With PBE+D2, we obtain for ordered Sn<sub>0.125</sub>Ge<sub>0.875</sub> [P-43m, no. 215] (remark: doubtful) a D(E) averaged from about 0.2 eV below to about 0.2 eV above E<sub>F</sub> of 0.032 states/eV per atom. With MACE-MPA-0 (machine-learned potential), we obtain for Ag2BiPO6 [R3] (remark: without LO-TO splitting) a highest-frequency Γ mode without LO–TO splitting of 625 cm⁻¹. Calculations on Li<sub>4</sub>AgF<sub>5</sub> [C2/m, no. 12] with DFT (PBE) yield a cell volume per atom of 10.5 A^3/atom. With DFT-LDA, we obtain for a sheet of GeTe a WF of 4.74 eV. Calculations on AlBiO<sub>3</sub> [R-3, no. 148] ((0001)-plane biaxial strain: +2.4%) with HSE06@PBE yield a calculated minimum direct band gap of 4.327 eV. With SevenNet-l3i5 (machine-learned potential), we obtain for ordered Mg<sub>0.5</sub>Cd<sub>0.5</sub>Te [P-4m2, no. 115] (remark: without LO-TO splitting) a highest-frequency Γ mode without LO–TO splitting of 228 cm⁻¹. Calculations on YInAlN<sub>3</sub> [Imm2, no. 44] with HSE06@PBE yield a calculated band gap of 2.25 eV. With SevenNet-l3i5+D3(BJ) (machine-learned potential), we obtain for YInO<sub>3</sub> [R32, no. 155] (remark: without LO-TO splitting) a highest-frequency Γ mode without LO–TO splitting of 576 cm⁻¹. When YInO3 (P63cm) is measured, the highest zone-centre phonon is 611 cm⁻¹ (powder, 295 K, Raman).